PBEsol gives NiNbGe2Si2 (space group C2, No. 5) (at p = 5 GPa) a unit-cell edge length a of 4.624 Å, a lattice parameter b of 8.145 Å, a lattice parameter c of 4.970 Å, a density of 6.960 g/cm^3, a ⟨dNN⟩ of 2.589 Å and a minimum distance from Ge to its nearest neighbors of 2.575 Å. LDA predicts that ordered AlP0.5As0.5 (space group R-3m, No. 166) (remark: doubtful) has a mean Fermi velocity ⟨vF⟩ of 8.002 10⁵ m/s. PBE gives zeta-Nb2O5 (remark: doubtful) a ⟨dNN⟩ of 1.850 Å. PET-OMat-S (machine-learned potential) gives PdNi (space group P4/nmm, No. 129) a softest optical mode frequency at q = 0 (negative if unstable) of 113.8 cm⁻¹. r²SCAN+rVV10 predicts that Sn2AsI (space group Pmc21) (-2.4% uniaxial strain along [001]) has a theoretical band-gap energy of 0.00 eV. r2SCAN gives TiAl (space group P4/nmm) (-1.5% uniaxial strain along [100]) a softest optical mode frequency at q = 0 (negative if unstable) of 99.04 cm⁻¹. PBE+U gives CdO (space group Fm-3m, No. 225) a mean atomic volume of 13.6 Å3/atom. Experiment gives it a volume of 12.95 Å³/atom (diffraction). optB88-vdW predicts that PtNa2C2 (space group P-3m1, No. 164) has a theoretical minimum direct energy gap of 0.403 eV.